Computed values

Q: What does r2SCAN give for AuAgPd2In (#8)?
A: The volume is 17 Å³ per atom.

Q: What does HSE06+D3(BJ) give for NbPtS4 (#10)?
A: The volume is 18 Å³ per atom.

Q: What does r2SCAN give for Mg5ZrTa3 (#44)?
A: The volume is 21 Å³ per atom.

Q: What does PET-MAD-S 1.6 (machine-learned potential) give for Sc6SnGeN (F-43m)?
A: The volume is 19 Å³ per atom.

Q: What does r2SCAN give for D024 ZrPt3 (P63/mmc)?
A: The volume is 16 Å³ per atom.
As measured, ZrPt3 (Pm-3m) has a volume of 15.88 Å³/atom (diffraction).

Q: What does r2SCAN give for Zr2Ti2CuAg (#99)?
A: The volume is 18 Å³ per atom.

Task: estimate the PET-OMat-S (machine-learned potential) result for PtNi3Al4 (I4/mmm).
Answer: volume 13 Å³ per atom

Task: estimate the PBEsol result for ScNi2Sb (#225).
Answer: volume 15 Å³ per atom

Q: What does HSE06 give for ScRh4In3 (#12)?
A: The volume is 16 Å³ per atom.

Task: estimate the LAK result for RbGeH3 (germylrubidium) (#11).
Answer: volume 19 Å³ per atom

Task: estimate the HSE06 result for Sc4CSeS2 (I4/mmm).
Answer: volume 17 Å³ per atom

Task: estimate the r2SCAN result for TiCuAl2 (R-3m).
Answer: volume 15 Å³ per atom

Task: estimate the HSE06 result for Rb3Te2Se (#143).
Answer: volume 46 Å³ per atom

Q: What does MACE-MPA-0 (machine-learned potential) give for Ta4W3Mo4 (C2/m)?
A: The volume is 17 Å³ per atom.

Task: estimate the vdW-DF3-opt2 result for GeAsF5 (#1).
Answer: volume 16 Å³ per atom

Q: What does PET-MAD-S 1.6 (machine-learned potential) give for CaTi2Ir3 (#123)?
A: The volume is 17 Å³ per atom.

Task: estimate the PBEsol result for Rb3LuSc2Po6 (C2/m) (remark: doubtful: it relaxed to a cell whose proportions differ from the given one's by over 8%).
Answer: volume 36 Å³ per atom

Q: What does r2SCAN give for TaNb8 (I4/mmm)?
A: The volume is 18 Å³ per atom.

Task: estimate the PBEsol result for Hf2Se3 (#148).
Answer: volume 22 Å³ per atom

Task: estimate the HSE06 result for LiCuAlGaSe4 (#82).
Answer: volume 22 Å³ per atom

Task: estimate the PET-OMat-S (machine-learned potential) result for Fe5Sb4 (#44).
Answer: volume 17 Å³ per atom

Task: estimate the PBEsol result for ScCoFeGe2 (#119).
Answer: volume 14 Å³ per atom

Q: What does PBEsol give for BeHg3Te4 (#121)?
A: The volume is 31 Å³ per atom.

Task: estimate the SevenNet-l3i5 (machine-learned potential) result for AgInSO (#10).
Answer: volume 18 Å³ per atom

Q: What does PBEsol give for La2Pt2Si3Ge (#38)?
A: The volume is 20 Å³ per atom.

Task: estimate the MACE-MPA-0 (machine-learned potential) result for perovskite YRuO3.
Answer: volume 12 Å³ per atom

Q: What does r2SCAN give for Mg3ZnSe3Te (#6)?
A: The volume is 27 Å³ per atom.

Task: estimate the PBEsol result for RbNa5As2 (#71).
Answer: volume 31 Å³ per atom

Task: estimate the r2SCAN result for InTeS (#14).
Answer: volume 28 Å³ per atom

Q: What does r2SCAN give for Ni7PtAl4 (Pm)?
A: The volume is 12 Å³ per atom.

Q: What does PBEsol give for Na4NpO5 (#87)?
A: The volume is 13 Å³ per atom.
Measurements on it find a volume of 13.10 Å³/atom (298 K, diffraction).

Task: estimate the PBEsol result for InGa3AlP4Sb (#6).
Answer: volume 23 Å³ per atom